DFT results

1. TiNbRu2 [Fm-3m]: r2SCAN (remark: doubtful) electronic DOS in a window of about ±0.2 eV centered on the Fermi energy 0.792 states/eV per atom
2. WP₂ (tungsten diphosphide) [C2/m], +2.4% [001] uniaxial strain: PBEsol electronic DOS in a window of about ±0.2 eV centered on the Fermi energy 0.258 states/eV per atom
3. FeCoGa₂ [P4/mmm], -3.6% [110] uniaxial strain: LDA electronic DOS in a window of about ±0.2 eV centered on the Fermi energy 0.758 states/eV per atom, average band velocity magnitude at EF 2.648 10⁵ m/s, DOS spin polarization near EF -44.89 %, maximum local spin moment 0.442 μ_B
4. Fe₂Co₄InAl [R-3m]: PBE (remark: doubtful) electronic DOS in a window of about ±0.2 eV centered on the Fermi energy 0.293 states/eV per atom, DOS spin polarization near EF 48.01 %
5. Hf₂CN [R-3m], under biaxial strain of +1% in the (11-20) plane: PBE electronic DOS in a window of about ±0.2 eV centered on the Fermi energy 0.226 states/eV per atom, average band velocity magnitude at EF 8.944 10⁵ m/s, ΔE vs. the undeformed cell 4.054 meV/atom, mean in-plane normal stress in the tension-positive convention 5.399 GPa
6. ZrCoGe2 [Pmc21]: PBE electronic DOS in a window of about ±0.2 eV centered on the Fermi energy 0.593 states/eV per atom, DOS spin polarization near EF -8.53 %, maximum local spin moment 0.183 μ_B
7. La₂MnTiO₆ [Fm-3m]: PBE electronic DOS in a window of about ±0.2 eV centered on the Fermi energy 0.297 states/eV per atom, DOS spin polarization near EF -97.63 %, maximum local spin moment 1.326 μ_B
8. Ta2WCN2 [Pm], +2.4% biaxial strain in the (010) plane: PBE electronic DOS in a window of about ±0.2 eV centered on the Fermi energy 0.148 states/eV per atom, ΔE vs. the undeformed cell 25.70 meV/atom, mean in-plane normal stress in the tension-positive convention 14.95 GPa
9. TiCrN₂ [P3m1], +1.5% [0001] uniaxial strain: r2SCAN+rVV10 electronic DOS in a window of about ±0.2 eV centered on the Fermi energy 0.555 states/eV per atom, average band velocity magnitude at EF 3.532 10⁵ m/s, DOS spin polarization near EF 0.26 %, maximum local spin moment 2.680 μ_B
10. AlIr [R-3m], same cell size and shape as AlCu: PBE electronic DOS in a window of about ±0.2 eV centered on the Fermi energy 0.457 states/eV per atom, average band velocity magnitude at EF 7.652 10⁵ m/s
11. Ce₂RuBiO₆ [P4/mmm]: PBEsol (remark: doubtful) electronic DOS in a window of about ±0.2 eV centered on the Fermi energy 2.138 states/eV per atom, DOS spin polarization near EF 92.19 %, maximum local spin moment 1.052 μ_B
12. Ta₃NbC₄ [P4/mmm]: rev-vdW-DF2 electronic DOS in a window of about ±0.2 eV centered on the Fermi energy 0.334 states/eV per atom
13. Y2MnFeO6 [P-6m2], at 8 GPa: PBEsol (remark: not the ground state; doubtful) electronic DOS in a window of about ±0.2 eV centered on the Fermi energy 0.358 states/eV per atom, DOS spin polarization near EF -14.12 %
14. TaNbCN [R3m], shear strain of +2.25% between the [1-100] and [0001] directions: PBE electronic DOS in a window of about ±0.2 eV centered on the Fermi energy 0.293 states/eV per atom, average band velocity magnitude at EF 7.626 10⁵ m/s, ΔE vs. the undeformed cell 3.067 meV/atom, shear stress 3.945 GPa
15. MgCuZn [Imma], +1% [100] uniaxial strain: PBEsol electronic DOS in a window of about ±0.2 eV centered on the Fermi energy 0.242 states/eV per atom, uniaxial stress (tension positive) 1.524 GPa
16. rock-salt ZrN [Fm-3m]: BLYP electronic DOS in a window of about ±0.2 eV centered on the Fermi energy 0.356 states/eV per atom, average band velocity magnitude at EF 9.717 10⁵ m/s, G_VRH 140.0 GPa, Young's modulus (Voigt–Reuss–Hill average) 349.7 GPa, C11 480.9 GPa, C12 107.4 GPa [experiment: shear modulus 153 GPa (rock salt, average shear modulus), Young's modulus 510 GPa (fcc), C11 471 GPa (295 K, neutron scattering), C12 88 GPa (rock salt)]